Computed values

Compound, Symmetry, Theory, Elastic constant C33 [GPa], Elastic constant C44 [GPa], Elastic constant C66 [GPa], lab value
FeSi-type CoSi, -, optB86b-vdW, 375, 122, 122, "C44 118.5 GPa (single crystal, 6.5 K, sound velocities)"
CeSn3 intermetallic, "Pm-3m, #221", BLYP, 64.3, 24.8, 24.8, -
Y-124 (Ba2YCu4O8), -, HSEsol, 221, 6.9, 62.4, -
europium titanium oxide EuTiO3, "Pm-3m, #221", DFT (PBEsol), 367, 94.5, 94.5, "C44 116.3 GPa (cubic perovskite, single crystal, 288 K, resonant ultrasound spectroscopy)"
rhenium boride ReB4, "P63/mmc, #194", optB88-vdW, 978, 156, 218, -
indium phosphide InP, -, BEEF-vdW, 84.3, 40.3, 40.3, "C44 46 GPa (single crystal, 298 K)"
rock-salt EuSe, -, r2SCAN+D4, 126, 24.4, 24.4, "C44 22.8 GPa (cubic, 77 K)"
cobalt phosphide CoP3, "Im-3, #204", optB88-vdW, 311, 111, 111, -
bixbyite In2O3, Ia-3, HSE06+D3, 269, 69.2, 69.2, -
filled skutterudite LaRu4Sb12, -, revPBE, 180, 38.1, 38.1, -
chalcopyrite ZnSnP2, I-42d, RPBE, 94.9, 48.7, 48.3, -
Ca2MgSi2O7, P-421m, optB86b-vdW, 158, 28.2, 59.5, "C33 151 GPa (295 K, piezoelectric resonance), C44 30 GPa (295 K, piezoelectric resonance), C66 54 GPa (295 K, piezoelectric resonance)"